With MACE-MPA-0 (machine-learned potential), we obtain for Cs2SnI6 [Fm-3m] a bulk modulus of 9 GPa.
Calculations on a (11-20)-oriented AlInNSb surface [P3m1] (7.7 Å thick) with DFT (r2SCAN) yield an ionization energy of 4.8 eV.
Calculations on a neutral O vacancy (next to 2 Co, 1 Cu and 1 Ti) in CuCoTiO4 [Imma] (28-atom cell, from the pure elements) with DFT (PBE) (remark: doubtful: it includes the strain energy of another functional's geometry) yield a formation energy of 3.3 eV.
Calculations on a (110)-oriented BiPb surface [P4/mmm] (15.0 Å thick) with DFT (PBE) yield a mean distance to the nearest neighbour of 3.429 Å, a distance between the film's outermost nuclei of 12.45 Å and a shortest distance between two atoms of 3.394 Å.
With rev-vdW-DF2, we obtain for the (11-20) surface of AlB2 [P6/mmm] (9.0 Å film) (remark: doubtful: it includes the strain energy of another functional's geometry) a surface energy of 2.2 J/m2.
Calculations on a (11-20)-oriented N2NbV surface [P3m1] (7.8 Å thick) with DFT (PBEsol) yield a work function of 4.0 eV.
Calculations on the (100) surface of TiO2(B) [C2/m] (17.6 Å film) with WC yield a calculated band gap of 2.7 eV. In the lab, TiO2 (TiO2 (B), C2/m) shows a band gap of 3.0 eV (n-type).
Calculations on the (0001) surface of Mg3Cd [P63/mmc] (12.7 Å film) with DFT (PBE) yield a calculated band gap of 0.0 eV.
Calculations on Ge2HfO16Si2Sn3 [Pmm2] with mBJ yield a calculated band gap of 3.1 eV.
With DFT (PBEsol), we obtain for In on the Zn site (In_{Zn}) in AlGaO4Zn [Imma] (substituted fraction x = 1/4) (remark: doubtful) a net spin moment of the cell of 0.113 μB and a largest spin moment on one atom of 0.009 μB.
With PBE+D3(BJ), we obtain for S on the Se site (S_{Se}) in NbSeTe [P-3m1] (substituted fraction x = 1/8) a lattice constant a of 3.528 Å, a lattice constant c of 12.97 Å, a mean distance from the doped site to its 3 nearest neighbours of 2.434 Å and a change in volume per atom of -0.366 %.
With DFT (r2SCAN), we obtain for a (110)-oriented chalcopyrite silver gallium sulfide surface (6.0 Å thick) a surface energy of 0.5 J/m2.
With HSE06@PBE, we obtain for a (10-10)-oriented wurtzite magnesium telluride surface (16.0 Å thick) an ionization energy of 6.3 eV.
With DFT (PBEsol), we obtain for a neutral vacancy on the Al sublattice (V_{Al}) in ordered Sc0.5Al0.5N [Pmmm] (64-atom supercell under +1.6% (100) biaxial strain ({110} of the parent cubic lattice), pure-element chemical potentials) a formation energy of 5.5 eV.
With DFT (r2SCAN), we obtain for a (11-20)-oriented CdHgSe3Zn surface [P3m1] (10.5 Å thick) a calculated band gap of 1.4 eV.
With PET-OMat-S+D3(BJ) (machine-learned potential), we obtain for Hg2Mg2SSe3 [Fmm2] a transverse speed of sound in a polycrystal of 1.569 km/s and an elastic Debye temperature of 176.4 K.
Calculations on a (100)-oriented SeTe surface [C2] (22.3 Å thick) with HSE06@PBE yield an ionization energy of 5.3 eV.
With MACE-MPA-0 (machine-learned potential), we obtain for a neutral vacancy on the Si sublattice (V_{Si}) (site 3 of 5) in ordered Si0.5Ge0.5 [Cm] (30-atom supercell, Ge-rich conditions) a formation energy of 2.1 eV.
Calculations on a sheet of TiSnSe4 [Pmn21] (1 layer) with rVV10 yield a work function of 5.9 eV.
Calculations on Zn on the Al site (Zn_{Al}) in beta-lithium aluminide [Fd-3m] (3.12% Zn doping) with DFT (r2SCAN) yield a lattice constant a of 6.315 Å, a mean distance from the doped site to its 8 nearest neighbours of 2.661 Å and a change in volume per atom of -0.647 %.
Calculations on NiPt [C2/m] with DFT (r2SCAN) yield a density of states within about 0.2 eV of the Fermi level of 1.036 states/eV per atom, a spin polarisation near the Fermi level of -69.86 % and a largest spin moment on one atom of 0.981 μB. Experimentally, Ni0.5Pt0.5 (alloy, Fm-3m) has an ordered moment of 0.28 μB (for Ni, magnetic diffuse neutron scattering).
With DFT (PBE), we obtain for Ca2Mg4As3N [Cm] a mean electron effective mass of 0.16 m_e.
With hybrid DFT (HSE06), we obtain for a 2D slab of GeSSb2Te3 [R3m] (1L nanosheet) (remark: doubtful) an ionization energy of 5.5 eV.
With DFT (PBEsol), we obtain for the (010) surface of HfZrO4 [Pmmn] (7.2 Å film) a mean distance to the nearest neighbour of 2.006 Å, a distance between the film's outermost nuclei of 5.667 Å and a shortest distance between two atoms of 1.981 Å.